Task: estimate the optB88-vdW result for NiPt$_3$Ge$_2$Si$_2$ [Pm, no. 6].
Answer: cell volume per atom 16 Å^3/atom

Q: What does PBE give for YCo$_3$B$_2$ [P6/mmm, no. 191]?
A: The cell volume per atom is 11 Å^3/atom.
In experiments on it, the volume is 11.11 Å³/atom (diffraction).

Q: What does PET-OMat-S (machine-learned potential) give for Ti$_3$Sn$_2$Sb$_2$ [C2/m, no. 12]?
A: The cell volume per atom is 23 Å^3/atom.

Q: What does r²SCAN give for GeSn$_2$SiO$_8$ [P2/m, no. 10]?
A: The cell volume per atom is 10 Å^3/atom.

Q: What does PBEsol give for CdSnHg$_2$S$_4$ [P4/mmm, no. 123]?
A: The cell volume per atom is 21 Å^3/atom.

Q: What does PET-OMAD-S (machine-learned potential) give for Zr$_4$CN$_3$ [Pm$\bar{3}$m, no. 221]?
A: The cell volume per atom is 12 Å^3/atom.

Q: What does SevenNet-0 (machine-learned potential) give for FeB-type YNi?
A: The cell volume per atom is 20 Å^3/atom.
In the lab, it shows a volume of 20.34 Å³/atom (diffraction).

Q: What does PBEsol give for MgCuZnO$_3$ [P3m1, no. 156]?
A: The cell volume per atom is 12 Å^3/atom.

Task: estimate the PBEsol result for SiSn [Fm-3m].
Answer: cell volume per atom 22 Å^3/atom

Task: estimate the CHGNet 0.3.0 (machine-learned potential) result for PbSnSeTe [R3m, no. 160].
Answer: cell volume per atom 31 Å^3/atom

Task: estimate the AM05 result for TlAsCl$_4$ [Cmmm, no. 65].
Answer: cell volume per atom 31 Å^3/atom

Q: What does PET-OMat-S (machine-learned potential) give for Li [Cmcm]?
A: The cell volume per atom is 20 Å^3/atom.
As measured, Li (Im-3m) has a volume of 21.63 Å³/atom (293 K, diffraction).

Task: estimate the optB86b-vdW result for cubic BaSnO3 [Pm-3m].
Answer: cell volume per atom 14 Å^3/atom
In experiments on BaSnO3 (Pm-3m), the volume is 13.87 Å³/atom (diffraction).

Q: What does MACE-MPA-0 (machine-learned potential) give for Ag$_2$AlGaSe$_4$ [I$\bar{4}$, no. 82]?
A: The cell volume per atom is 26 Å^3/atom.

Task: estimate the LDA result for C54 TiGe2 [Fddd].
Answer: cell volume per atom 15 Å^3/atom
Experimentally, it has a volume of 15.97 Å³/atom (diffraction).

Task: estimate the MACE-MPA-0+D3(BJ) (machine-learned potential) result for silver carbonate [P6$_3$/mmc, no. 194].
Answer: cell volume per atom 14 Å^3/atom
As measured, Ag2CO3 (P21/m) has a volume of 12.57 Å³/atom (diffraction).